We ran r²SCAN on O11P2SrTa2 in R-3m and found that its ΔE_f is -2.9 eV per atom.

We ran r²SCAN on sodium scandium molybdenum oxide (Na9ScMo6O24) in R-3 and found that its calculated VBM–CBM gap is 4.6 eV.

We ran r²SCAN on nickel gallium titanium oxide (Ni3Ga2TiO8) in R-3m and found that its density ρ is 5.72 g cm⁻³, its energy above the convex hull of competing phases is 7 meV atom⁻¹ and its crystal binding energy relative to isolated atoms is 5.31 eV per atom.

When Mg3Al4Rh(HPO4)4(PO4)4·8H2O in P1 is calculated with r²SCAN, the ΔE_f is -2.0 eV per atom.

When cesium samarium oxide (CsSmO2) in P6_3/mmc is calculated with r²SCAN, the bulk elastic modulus is 81 GPa.

When magnesium tungsten nitride (Mg3WN4) in Pmn2_1 is calculated with derived from a search for surface states (r2SCAN) (remark: may differ on a face or cut of like energy), the surface-to-bulk band gap ratio (semilocal DFT) is 74 %.

We ran the study of a defect (r2SCAN, against HSE06's band edges) on a Sn atom occupying a Hf lattice site (Sn(Hf)) in hafnium tantalum nitride (HfTaN3) in Pnma and found that its defect formation enthalpy at mid-gap E_F under the growth conditions most favourable to the defect is 3.64 eV and its formation energy of the defect on its preferred site (Fermi level at midgap, most favourable chemical potentials) is 3.64 eV.

We ran RPBE on the (10-12) surface of GdCuSi in P63/mmc and found that its adsorption energy of atomic hydrogen at the GGA-RPBE level is -0.76 eV, its adsorption energy of atomic sulfur at the GGA-RPBE level is -2.36 eV and its RPBE adsorption energy of H relative to that of S is 1.60 eV.

We ran r²SCAN on barium zinc oxide (Ba3ZnO4) in R-3c and found that its V/N is 19 A^3/atom.

We ran r2SCANh on silver tetrathioarsenate in Pmn2_1 and found that its magnetization M is 0.0 μB/atom.

When hcp elemental cadmium is calculated with GGA-PBEsol, the G-modulus is 20 GPa and the E-modulus is 53 GPa. In experiments on it, the shear modulus is 24.5 GPa (hcp (Mg type)) and the Young's modulus is 62.6 GPa (hcp).

When witherite (barium carbonate) is calculated with r2SCAN+rVV10, the density ρ is 4.40 g cm⁻³, the energy above the convex hull of competing phases is -390 meV atom⁻¹ and the crystal binding energy relative to isolated atoms is 6.19 eV per atom. Experiment gives it a density of 4.3 g/cm³ (witherite).

We ran the study of doping limits (r2SCAN+rVV10, against HSE06's band edges) on BiGa2Se4 in P4/nnc and found that its n-type pinning energy below the CBM is 0.66 eV.

When Ga3AlO6 in R-3 is calculated with HSE06 (on a learned potential's structures, which DFT didn't relax again where its forces were small, with any size correction from that potential's own relaxations, and in HSE06's lattice) (remark: here with no correction for the supercell's size), the V_O hopping barrier E_mig for the easiest percolating pathway at the HSE06 level is 1.38 eV.

We ran r²SCAN on iron cobalt silicide (Fe6CoSi) in P4/mmm and found that its V/N is 11 A^3/atom.

We ran r2SCAN, harmonic on Na3Au2Sn in Fmm2 and found that its softest optical mode frequency at the Γ point (r2SCAN, negative for an unstable mode) is 58 cm-1, its highest optical phonon frequency at the Gamma point calculated with r2SCAN without LO/TO splitting is 195 cm-1, its lowest cell-doubling phonon frequency (r2SCAN, negative if imaginary) is 4 cm-1, its r2SCAN most negative phonon frequency (0 if no imaginary modes) is 0 cm-1, its highest frequency in the r²SCAN phonon dispersion is 202 cm-1 and its r²SCAN mean phonon frequency is 112 cm-1.

We ran r2SCAN+rVV10 on CoAs2 in P21/c and found that its magnetization M is 0.0 μB/atom.

When intermetallic Th5Tc3 in P6_3/mcm is calculated with r2SCAN+rVV10, the V/N is 25 A^3/atom.

When scandium zirconium nitride (ScZr4N5) in C2/m is calculated with r²SCAN, the ΔE_f is -2.0 eV per atom.

When CuMgGaTe3 in Cm is calculated with DD-RSH-CAM with spin-orbit coupling, the calculated minimum direct energy gap less the fundamental gap with the dielectric-dependent range-separated hybrid DD-RSH-CAM is 0.09 eV.

We ran r²SCAN on the intermetallic Ir2TaGa (102) surface in P4/mmm and found that its E_vac − E_F is 5.0 eV.

When RhPb2 in I4/mcm is calculated with r²SCAN, the V/N is 22 A^3/atom. Experimentally, it has a volume of 21.64 Å³/atom (diffraction).

When scandium neptunium oxide (Sc2NpO6) in P321 is calculated with r²SCAN, the V/N is 13 A^3/atom.

We ran r²SCAN on the intermetallic Cu4Al (201) surface in P2_13 and found that its γ_surf is 1.7 J m-2.

When lithium palladium oxide (Li2PdO2) in Immm is calculated with HSE, the calculated lowest direct bandgap is 3.73 eV.

We ran r²SCAN on Mg6Se5S in C2/m and found that its G-modulus is 48 GPa and its E-modulus is 116 GPa.

We ran r2SCAN+rVV10 on intermetallic Mn3Pd5Sn2 in R-3m and found that its surface energy of the most stable facet and termination is 0.91 J m-2 and its work function of the most stable termination of the lowest-energy surface is 4.40 eV.

We ran r²SCAN on the (10-14) face of strontium gallium germanide (SrGaGe) in P6_3/mmc and found that its r2SCAN E_ads(H2, molecular) is -0.10 eV.

When a neutral N vacancy in MnAm2N3 in Immm is calculated with r²SCAN, the vacancy-induced Δμ_tot is 0.91 Bohr magnetons.

We ran r2SCAN+rVV10 on the GeNiSb (011) surface in Pbca (no spin) and found that its E_vac − E_F is 4.7 eV.

When the intermetallic Y3MnCo8 (10-11) surface in R-3m is calculated with r²SCAN, the γ_surf is 1.6 J m-2.

We ran RPBE against the same mixture relaxed again on Zr3AlC2 MAX phase in P63/mmc (compare: mixture) and found that its RPBE energy relative to the mixture of competing phases is 0.0 meV atom⁻¹.